| compound | symmetry | method | mean atomic volume [Å3/atom] | observed |
|---|---|---|---|---|
| B2 Hf4 N3 | P$\bar{3}$m1 | r²SCAN | 11.1 | - |
| hexagonal gadolinium trihydroxide | - | r²SCAN | 9.0 | volume = 9.00 Å³/atom (diffraction) |
| S2 Sn1 Zn1 | Pbcn | r²SCAN | 24.9 | - |
| LuCoSi | Pnma | r²SCAN | 15.7 | - |
| TiIrGe | Pnma | r²SCAN | 15.2 | - |
| Ge1 N1 O1 Th2 | P3m1 | r²SCAN | 20.4 | - |
| aluminium bromide | R$\bar{3}$ | HSE06+D3 | 26.0 | AlBr3 (P21/c): volume = 34.16 Å³/atom (293 K, diffraction) |
| Ga2 Mg1 | Fd$\bar{3}$m | r²SCAN | 18.4 | Ga2 Mg1 (P63/mmc): volume = 19.01 Å³/atom (diffraction) |